GaTeCl (space group Pnnm), 2D slab, number of layers: 3 by LDA → ionization potential (IP) 6.67 eV
Ga3Al3N5P (space group P3m1), Si substituting for Ga (Si_Ga) (site 2 of 3), 1 in every 9 substituted by PBE → cell parameter a 3.260 Å, lattice constant c 16.20 Å, average distance from the dopant site to its 4 nearest neighbors 1.799 Å, change in average atomic volume -0.349 %
β-cobalt monoaluminide, Zn substituting for Al (Zn_Al), 12.5% Zn-doped by PBE → near-Fermi-level density of states (DOS, window half-width ≈ 0.4 eV) 0.429 states/eV per atom
Ga2AlAs3 (space group P3m1), (11-20) surface, 8.0 Å film by r²SCAN+D3(BJ) (remark: doubtful: it includes the strain energy of another functional's geometry) → surface energy per unit area 0.90 J m⁻²
Si3GeO8 (space group C2), neutral O vacancy (site 2 of 4), 24-atom cell by HSE06@PBE → calculated maximum bandgap in the neighbourhood of the Fermi energy 5.911 eV, calculated HOMO-LUMO gap 5.911 eV
AlN (aluminium nitride), (10-10)-oriented surface, slab thickness = 5.4 Å by MACE-MPA-0 (machine-learned potential) → surface energy per unit area 1.91 J m⁻²
CeOS (space group P3m1) by PBE+D3(BJ) → wavenumber of the lowest-lying optical phonon at the Brillouin zone centre (negative if imaginary) 25.41 cm^-1
Ba3Al2Si2(010) surface (space group Immm), slab thickness = 10.0 Å by PBEsol → average nearest-neighbor distance 2.855 Å, z_max − z_min of the slab's atomic positions 8.193 Å, shortest nearest-neighbor distance 2.494 Å
NiPS3 (nickel hexathiohypodiphosphate), 2D slab by HSE06 (remark: not the ground state) → magnetic moment per atom 0.40 μB per atom
Al3PAsSb(11-20) surface (space group P3m1), slab thickness = 6.2 Å by PBE (remark: doubtful: the gap is so narrow that the bands may be crossed or inverted) → calculated smallest valence-to-conduction band gap at the same k-point 0.177 eV
6R-tantalum disulphide, 2D slab, number of layers: 3 by PBE+D3(BJ) → average nearest-neighbor distance 2.466 Å, thickness between the outermost atoms 14.71 Å, avg. interlayer spacing 5.803 Å
Ta2W2GeSi7 (space group Cm) by r2SCAN → cell parameter a 8.008 Å, b 4.607 Å, lattice constant c 9.191 Å, conventional unit cell angle β 90.01 deg
orthorhombic barium diiodide(001) surface (space group Pnma), slab thickness = 5.4 Å by rSCAN → CBM depth below vacuum 2.48 eV
Zr6C5N (space group P-3m1), neutral Zr-site vacancy (V_Zr) (site 1 of 3), 36-atom cell, μi = μi(pure element) by SevenNet-l3i5 (machine-learned potential) → formation energy E_f 6.10 eV
β-H2NiO2, Cu substituting for Ni (Cu_Ni), 1 in every 9 substituted by rev-vdW-DF2 → cell parameter a 3.150 Å, lattice constant c 4.442 Å, average distance from the dopant site to its 6 nearest neighbors 2.113 Å, change in average atomic volume 0.385 %
AlAs (space group C2/m) by PBEsol → volume 23.8 Å³/atom [measured: AlAs (F-43m): volume = 22.67 Å³/atom (diffraction)]
Al2O3 (space group Pnnm), P substituting for O (2-fold site), 16.7% P by PBE → cell parameter a 4.707 Å, b 10.62 Å, lattice constant c 2.986 Å, average distance from the dopant site to its 2 nearest neighbors 2.297 Å, change in average atomic volume 7.998 %
AlInGa2P4 (space group I-42m) by PBE+D3(BJ) → highest Γ-point phonon frequency of the simulation cell 456.5 cm^-1, enthalpy of mixing ΔH_mix from the P-4m2 end members InGaP2 and AlGaP2 -2.076 meV per atom
AgInCuSn(100) surface (space group Pmn21), slab thickness = 4.1 Å by r²SCAN+rVV10 → work function 4.33 eV
Li2CdZnP2(11-20) surface (space group R3m), slab thickness = 8.4 Å by PBE0@PBE → ionization potential (IP) 5.01 eV
rock-salt cadmium monosulfide(110) surface (space group Fm-3m), slab thickness = 13.3 Å by r2SCAN → ionization potential (IP) 5.07 eV [measured: CdS (phase not stated): ionisation energy = 6.7 eV (single crystal, (110) face, 1x1 surface)]
epsilon-gallium monoselenide, Fe substituting for Ga (Fe_Ga) (site 2 of 2), 1 in every 16 substituted by PBE+D3(BJ) → calculated HOMO-LUMO gap 0.000 eV
Ta2O5 (space group Cmmm), (110) surface, 11.1 Å film by PBEsol → average nearest-neighbor distance 1.905 Å, z_max − z_min of the slab's atomic positions 9.561 Å, shortest nearest-neighbor distance 1.836 Å
VTaC2 (space group P-6) by LDA (VWN) → near-Fermi-level density of states (DOS, window half-width ≈ 0.4 eV) 0.549 states/eV per atom